Computed values

SnLi2S3 (Cc) / r2SCAN+rVV10 / crystallographic density Dx: 2.90 g/cm³ / energy above the convex hull of competing phases: 16 meV atom⁻¹ / E_coh: 3.71 eV per atom; vs experiment: SnLi2S3 (monoclinic, C2/c): density = 3.507 g/cm³ (X-ray density)
gadolinium hafnate (Fd-3m) / r²SCAN / highest magnetic moment on any atom: 6.86 Bohr magnetons / magnetization: 0.00 T / energy of the lowest non-ferromagnetic order relative to the ferromagnetic state: -2 meV per magnetic atom
Ac6P5 (C2/m) / r²SCAN / volume: 33.5 Å3/atom
V2Ni4O9 (P-3c1) / r2SCAN+U / incompressibility: 197 GPa
GaPt4Fe3 (Pmmm) / r2SCAN, with independent particles / film extinction coefficient at 248 nm: 2.17 / film n at 248 nm: 1.67
Gd3FeO6 (Cmc21) / r2SCAN+rVV10 / ΔHf: -3.31 eV per atom
NdSb3Te6 (P21/m) / HSE06+D3 / ΔHf: -0.51 eV per atom
Ru6Nb2B (Fm-3m) / r²SCAN / calculated band gap: 0.00 eV
InCdSbTe (R3m) / r²SCAN / ΔHf: -0.39 eV per atom
Mn3Cd2O8 (C2/m), temperature: 300 / Boltzmann equation in PET-OMat, on a structure that the potential relaxed and DFT didn't (remark: without scattering by spins) / isotropic average of the lattice thermal conductivity κl at 300 K from MLP-based BTE calculations: 7.63 W/(m K) / maximum directional lattice thermal conductivity κ_lat at T = 300 K (BTE with MLIP force constants): 9.30 W/(m K) / MLIP-BTE phonon thermal conductivity at 300 K, minimised over all directions: 5.27 W/(m K) / ratio of largest to smallest principal lattice thermal conductivity at 300 K from the phonon Boltzmann equation with a machine-learnt potential: 1.76 / directionally averaged lattice thermal conductivity κL of the isotopically pure crystal at 300 K from the phonon BTE with an ML potential: 7.71 W/(m K) / lattice thermal conductivity along the a axis at 300 K from the Boltzmann transport equation with a machine learning interatomic potential: 5.93 W/(m K)
chalcopyrite magnesium germanium arsenide / AMSET without the carriers' screening of phonons (r2SCAN's bands fitted to HSE06's, with spin-orbit coupling) / AMSET hole drift mobility at T = 600 K: 84 cm²/Vs / (S²σ)_max for hole doping (AMSET, T = 600 K): 24.0 μW/(cm K²) / S (AMSET, p = 10¹⁹ cm⁻³, T = 600 K): 337 μV K⁻¹ / peak p-type ZT at 600 K with an assumed lattice thermal conductivity: 0.70 / AMSET hole mobility along the second-best axis at 600 K: 72 cm²/Vs / inverse hole lifetime due to polar phonons in the impurity-free crystal at 600 K: 39.2 per ps
Nd2LiS3 (Immm) / r²SCAN / reflectance difference between polarizations at 633 nm: 19 points / avg. imaginary dielectric constant from band-to-band transitions (800–2500 nm): 0.6 / average 700–1350 nm optical absorption per particle volume for a small spherical nanoparticle in water: 26.4 μm² per μm³ / average 400–700 nm optical absorption per particle volume for a small spherical nanoparticle in water: 5.7 μm² per μm³
Al2Cu2TeS3 (C2) / HSE / calculated band gap: 2.44 eV
ternary skutterudite Rh2Ge3S3 / r²SCAN / lattice thermal conductivity κa at 300 K from r2SCAN BTE calculations: 12.36 W/(m K) / phonon thermal conductivity along b at 300 K from r²SCAN Boltzmann transport calculations: 12.36 W/(m K) / c-axis lattice thermal conductivity at 300 K from the Boltzmann transport equation with r2SCAN: 12.64 W/(m K) / phonon mean free path at which the normalized cumulative κL reaches 0.5 (BTE with r2SCAN, T = 300 K): 194.1 nm / r2SCAN-BTE orientationally averaged lattice thermal conductivity at 300 K in the isotopically pure limit: 12.64 W/(m K) / fractional four-phonon contribution to the inverse lifetime of heat-carrying phonons at 300 K from Boltzmann transport theory at the r2SCAN level: 2.0 %
(11-20) InHgLu surface (P63mc) / GGA-PBEsol / E_vac − EF: 4.37 eV
V2HfO6 (C2/m) / r2SCANh / volume: 13.5 Å3/atom
MoLuO4 (P-1), temperature: 300 / r²SCAN / max. principal κL (300 K, BTE, r2SCAN): 9.80 W/(m K) / r2SCAN-BTE orientationally averaged lattice thermal conductivity at 300 K in the isotopically pure limit: 7.80 W/(m K) / fractional four-phonon contribution to the inverse lifetime of heat-carrying phonons at 300 K from Boltzmann transport theory at the r2SCAN level: 3.8 % / phonon mean free path at which the normalized cumulative κL reaches 0.5 (BTE with r2SCAN, T = 300 K): 42.7 nm / lattice thermal conductivity κa at 300 K from r2SCAN BTE calculations: 8.40 W/(m K) / phonon thermal conductivity along b at 300 K from r²SCAN Boltzmann transport calculations: 7.94 W/(m K)
D022 Ga3Ta / r²SCAN / total magnetic moment per atom: 0.00 μ_B/atom
zinc-blende cadmium sulfide / HSE / volume: 25.5 Å3/atom; vs experiment: volume = 24.81 Å³/atom (diffraction)
gallium(III) telluride (Cc) / vdW-DF-cx / calculated lowest direct bandgap: 0.63 eV
La2N2S (C2/c) / HSE / largest eigenvalue of the κl tensor at 300 K (HSE06 + BTE): 3.11 W/(m K)
HgCuAgSiS4 (I-4) / r²SCAN / max. principal κL (300 K, BTE, r2SCAN): 0.91 W/(m K)
SrLaMgRuO6 (Pc) / r2SCAN, with HSE06's ε∞ / static k value: 21.5
La2CaSe4 (I-42d) / Boltzmann equation in r2SCAN+rVV10 / relative coherence contribution to the lattice thermal conductivity at 300 K (BTE, r2SCAN): 14.50 % / lattice thermal conductivity anisotropy ratio κ_max/κ_min at 300 K (BTE, r2SCAN): 1.03 / lattice thermal conductivity along the least conductive direction at 300 K (BTE, r2SCAN): 1.49 W/(m K) / mean relative spectral width of the phonon modes at 300 K from Boltzmann transport theory at the r²SCAN level: 1.73 % / directionally averaged lattice thermal conductivity κL at 300 K from the r2SCAN phonon BTE: 1.51 W/(m K) / orientationally averaged lattice contribution to the thermal conductivity for a crystallite size of 50 nm at 300 K (vdW-corrected r2SCAN): 1.1 W/(m K)
monoclinic potassium hexafluoroyttrate / r2SCAN0 / ΔHf: -3.65 eV per atom
ThK2S3 (C2/m) / r2SCAN+rVV10 / ΔHf: -1.99 eV per atom
BaCaSn (Pnma) / optB86b-vdW / crystallographic density Dx: 4.44 g/cm³ / energy above the convex hull of competing phases: -46 meV atom⁻¹
Sn3Co2La9 (P-3m1) / r²SCAN / volume: 30.5 Å3/atom
AlZn (R-3m) / r2SCAN with the coupling to phonons / Sommerfeld coefficient γ (r2SCAN, SOC-corrected where applicable): 1.97 mJ/(mol K²)
zinc azide (C2) / G0W0 from r2SCAN, with spin-orbit coupling where it matters, averaged at 300 K, over all directions / avg. mh* at the G0W0 level: 2.33 mₑ
(10-1) SnSr4N4 surface (P21/c) / r²SCAN / E_surf: 0.95 J m⁻²
Na2AuAs (Cmcm) / r²SCAN / ΔHf: -0.60 eV per atom